First-principles data

smithsonite (zinc carbonate) in R-3c, (10-10) biaxial strain, ε = -2%
functional: mBJ
calculated min. direct gap: 6.718 eV

Ge<sub>2</sub>Si in P3m1
functional: RPBE
calculated min. direct gap: 0.544 eV

CsRbBi<sub>2</sub>F<sub>8</sub> in P2/m
functional: PBE0@PBE
remark: doubtful: the k-points may have missed a band edge, or a crossing of bands
calculated min. direct gap: 6.861 eV

AlGaHfMoO<sub>8</sub> in Cm, (010) biaxial strain, ε = -1.2%
functional: DFT-LDA
calculated min. direct gap: 1.879 eV

high quartz (silica)
functional: DFT (PBEsol)
calculated min. direct gap: 5.654 eV
lab value: SiO2 (P42/mnm): optical gap = 8.75 eV (single crystal, 290 K, optical absorption threshold)

Ba<sub>2</sub>F<sub>2</sub>ClI in P4mm, under uniaxial strain of +1% in the [110] direction, other dimensions fixed
functional: DFT (PBEsol)
calculated min. direct gap: 4.367 eV

PbZnSe<sub>2</sub>, sheet
functional: PBE0@PBE
calculated min. direct gap: 2.691 eV

YGaO<sub>3</sub> in R32
functional: DFT-LDA
calculated min. direct gap: 3.513 eV